DFT results

Within optPBE-vdW, VPt4Se8Te2 (P3m1) is found to have a cell volume per atom of 23 Å^3/atom. Y2OsPt3Si4 (P-4m2) was studied in PBEsol, where its cell volume per atom equals 17 Å^3/atom. Within rVV10, triclinic C12H4F4Cl2O2 (P-1) is found to have a cell volume per atom of 12 Å^3/atom. Within HISS, orthorhombic Be8Ta3Zr (Fmmm) is found to have a cell volume per atom of 12 Å^3/atom. Within PET-MAD-S 1.6+D3(BJ) (machine-learned potential), monoclinic C5H5ClIN (P21/m) is found to have a cell volume per atom of 14 Å^3/atom. When it is measured, the volume is 14.63 Å³/atom (295 K, diffraction). Ir6Al5Si (Cmmm) was studied in PBEsol, where its cell volume per atom equals 13 Å^3/atom. tetragonal Br4CsInK2 (I4/mmm) (1 GPa) was studied in r²SCAN-L, where its cell volume per atom equals 37 Å^3/atom. Within HSE06, orthorhombic NbPd2 (Immm) (biaxial ε∥ = +1.2%, (001) plane) is found to have a cell volume per atom of 16 Å^3/atom. Within r2SCAN, tetragonal Cu3Fe (I4/mmm) is found to have a cell volume per atom of 12 Å^3/atom. Within PBEsol, rhombohedral In2LuMgPd4 (R-3m) (+0.75% strain applied along the [0001] axis) is found to have a cell volume per atom of 17 Å^3/atom. Within PBEsol, Ta2Si (I4/mmm) is found to have a cell volume per atom of 16 Å^3/atom. tetragonal MgPb4SSe4 (I4/m) (biaxial ε∥ = +0.5%, (001) plane) was studied in PBEsol, where its cell volume per atom equals 27 Å^3/atom. Within PBEsol, tetragonal Pb2STe (I-42d) is found to have a cell volume per atom of 40 Å^3/atom. monoclinic SnTe4Y4 (C2/m) (biaxial ε∥ = -1.5%, (100) plane) was studied in r2SCAN, where its cell volume per atom equals 33 Å^3/atom. rhombohedral AuGa3Zr2 (R-3m) (biaxial ε∥ = -1.2%, (11-20) plane) was studied in PBEsol, where its cell volume per atom equals 17 Å^3/atom. Within MACE-MPA-0 (machine-learned potential), trigonal AlNdSi2 (P-3m1) (biaxial ε∥ = +0.8%, (0001) plane) is found to have a cell volume per atom of 21 Å^3/atom. Within PBEsol, Ga5P2AsSb2 (R3m) is found to have a cell volume per atom of 24 Å^3/atom. monoclinic C18H14N2S4 (P21/c) (biaxial ε∥ = +1%, (100) plane) was studied in r²SCAN+D3(BJ), where its cell volume per atom equals 11 Å^3/atom. As measured, unstrained C18H14N2S4 (P21/c) has a volume of 11.28 Å³/atom (295 K, diffraction). Within PBEsol, Pd2Ni3In2 (C2/m) is found to have a cell volume per atom of 14 Å^3/atom. cubic CaCr7O12 (Im-3) was studied in SevenNet-0 (machine-learned potential), where its cell volume per atom equals 10 Å^3/atom. 2H delafossite AlCuO2 (+1.6% strain applied along the [11-20] axis) was studied in HSE06, where its cell volume per atom equals 10 Å^3/atom. Experiment gives unstrained AlCuO2 (P63/mmc) a volume of 9.99 Å³/atom (diffraction). hexagonal Bi2Ge3O9 (P63/m) was studied in rev-vdW-DF2, where its cell volume per atom equals 15 Å^3/atom. As measured, it has a volume of 14.86 Å³/atom (diffraction). Within r²SCAN-L, trigonal As2LaLi3 (P-3m1) is found to have a cell volume per atom of 19 Å^3/atom. Rb3ErV2O8 (P-3m1) (-1.2% biaxial strain in the (11-20) plane) was studied in PBEsol (remark: not the ground state), where its cell volume per atom equals 17 Å^3/atom.